Computed values

Zr2InC MAX phase (space group P63/mmc) by optB88-vdW -> formation energy from the elements -0.76 eV per atom
FeB-type YNi by PET-OMat (a learned potential that was trained on PBE), at its own relaxed structure and not DFT's -> formation energy from the elements -0.44 eV per atom
yttrium trichloride (YCl3) (space group No. 12) by HSE06 -> formation energy from the elements -2.51 eV per atom [experimental value: formation enthalpy -1000 kJ/mol, or -2.591 eV/atom (monoclinic, 298 K)]
CaC2-type potassium hyperoxide by r2SCANh -> spin magnetic moment of O 0.32 μB
Fe2VSn (space group Fm-3m) by optB86b-vdW -> lattice parameter along the a axis 5.966 angstrom [experimental value: a = 5.959 Å (diffraction)]
Heusler Ni2HfAl (space group No. 225) by rVV10 -> formation energy from the elements -0.62 eV per atom [experimental value: formation enthalpy -232.8 kJ/mol (high-temperature direct synthesis calorimetry)]
1:2 ordered perovskite barium magnesium niobium oxide by B3LYP (remark: of the electrons alone, at long wavelengths) -> real part of the refractive index 2.05, birefringence magnitude 0.0312
zinc-blende AlAs (space group F-43m) by HSE06 -> Debye temp. 405 K [experimental value: Debye temperature 417 K (cubic, 300 K)]